Computed values

Task: estimate the DFT-LDA result for PtTe5 [Cmmm] (at 1.5 gigapascals).
Answer: volume 28 Å³ per atom

Q: What does PET-OMat-S (machine-learned potential) give for Mo2N [R-3m] (at 8 GPa)?
A: The volume is 12 Å³ per atom.
In experiments on Mo2N (I41/amd) at ambient pressure, the volume is 11.76 Å³/atom (diffraction).

Task: estimate the DFT (PBEsol) result for RaSrPd2O6 [P3m1].
Answer: volume 15 Å³ per atom

Q: What does DFT (PBEsol) give for magnesium cyanamide [R-3m] ((0001) biaxial strain, ε = +2.25%)?
A: The volume is 11 Å³ per atom.

Q: What does r2SCAN meta-GGA give for RbMgCsF4 [I4mm]?
A: The volume is 17 Å³ per atom.

Q: What does optPBE-vdW give for CoNi2Cu [P4/mmm]?
A: The volume is 11 Å³ per atom.

Q: What does PET-OMat-S (machine-learned potential) give for Li6YLuAs4 [C2/m] ((100) biaxial strain, ε = +3%)?
A: The volume is 18 Å³ per atom.

Q: What does PBEsol+D3(BJ)+SOC give for InAlPSb [P2221]?
A: The volume is 26 Å³ per atom.